| Formula | Space group | experimental value | Method | Remark | Largest spin moment on one atom [μB] |
|---|---|---|---|---|---|
| inverse spinel cobalt orthotitanate | Imma, no. 74 | Co2TiO4 (alloy, Fd-3m): ordered moment 2.11 μB (for Co, 1.6 K, neutron powder diffraction) | TASK | not the ground state | 2.717 |